First-principles data

Compound & Space group & System & Theory & Remark & Result & measured \\
\hline
WAs$_{2}$ (tungsten diarsenide) & C2/m, no. 12 & neutral vacancy on the As sublattice (V$_\text{As}$) (8-fold site), simulation box of 36 atoms & DFT (PBE) & - & mean outward shift of the defect site's first shell of neighbours 0.001 Å; largest shift of a host atom 0.175 Å & - \\
CoMn$_{3}$B$_{4}$ & Pm, no. 6 & - & DFT (PBEsol) & - & density of states within about 0.4 eV of the Fermi level 0.608 states/eV per atom; spin polarisation near the Fermi level -17.20 %; largest spin moment on one atom 1.660 μB; energy of mixing from CoB and MnB in the Pnma structure 32.15 meV/atom & - \\
PbSnBa$_{2}$O$_{6}$ & I4/m, no. 87 & - & DFT (PBE) & - & hole mass (harmonic mean over directions) 1.515 m_e & - \\
PbCsBrCl$_{2}$ perovskite & P4/mmm, no. 123 & - & PET-OMat-S+D3(BJ) (machine-learned potential) & - & shear modulus (Hill average) 9.48 GPa; Young's modulus (Hill average) 24.96 GPa; highest zone-centre vibration of the computed cell 130.2 cm⁻¹ & - \\
orthorhombic nickel monogermanide & Pnma, no. 62 & (100) face, film thickness 5.3 Å & DFT (PBE) & - & work function 4.53 eV & - \\
SnSiS$_{2}$Se$_{2}$ & Pm, no. 6 & freestanding sheet, N = 2 layers & PBE+D3(BJ) & - & mean distance to the nearest neighbour 2.442 Å; height between the outermost atoms 8.902 Å; mean spacing of the layers 5.930 Å & - \\
β-tritin tetranitride & - & (0001) face, film thickness 3.5 Å & PBE+D3(BJ) & doubtful: it includes the strain energy of another functional's geometry & surface energy 0.99 J/m2 & - \\
Ti$_{2}$Tl$_{2}$AsPSe$_{10}$ & Cm, no. 8 & freestanding sheet, layer count 1 & HSE06 hybrid DFT & - & calculated smallest direct gap 1.834 eV & - \\
PbSn$_{3}$Co$_{4}$Nb$_{4}$ & P$\bar{4}$3m, no. 215 & substitutional As on the Sn site (As$_\text{Sn}$), 1 of 6 replaced & MACE-MPA-0 (machine-learned potential) & - & substitution energy -0.04 eV & - \\
chalcopyrite lithium selenoindate & I$\bar{4}$2d, no. 122 & neutral vacancy on the Se sublattice (V$_\text{Se}$), simulation box of 32 atoms & HSE06@PBE & - & calculated widest gap near the Fermi level 2.439 eV; calculated gap between filled and empty levels 2.439 eV & undoped LiInSe2 (Pna21): band gap = 2.8 eV (295 K, optical absorption) \\
rock salt thallium monoiodide & - & (110) face, film thickness 7.6 Å & PBE0@PBE & - & electron affinity 2.80 eV & TlI (Cmcm): electron affinity = 3 eV (p-type) \\
NiCo$_{3}$Si$_{8}$ & Pm$\bar{3}$m, no. 221 & neutral vacancy on the Co sublattice (V$_\text{Co}$), simulation box of 24 atoms & DFT-LDA & - & density of states within about 0.4 eV of the Fermi level 0.262 states/eV per atom & - \\
quartz (silicon(IV) oxide) & P3$_{2}$21, no. 154 & substitutional B on the Si site (B$_\text{Si}$), 1 of 9 replaced & DFT (PBEsol) & - & calculated widest gap near the Fermi level 5.536 eV; calculated gap between filled and empty levels 0.000 eV & undoped SiO2 (quartz, P3121): band gap = 9.0 eV (approximate) \\
Ga$_{2}$AlIn$_{3}$N$_{6}$ & P31m, no. 157 & - & PW91 & doubtful: it includes the strain energy of another functional's geometry & energy of mixing from InAlN2 and InGaN2 in the P3m1 structure -0.125 meV/atom & - \\
cubic lutetium dihydride & - & substitutional Y on the Lu site (Y$_\text{Lu}$), 1 of 8 replaced & optB88-vdW & - & density of states within about 0.4 eV of the Fermi level 0.203 states/eV per atom & - \\
Mg3Zn3S5Se & P3m1 & - & DFT (PBE) & - & lattice constant a 3.972 Å; lattice constant c 19.47 Å & - \\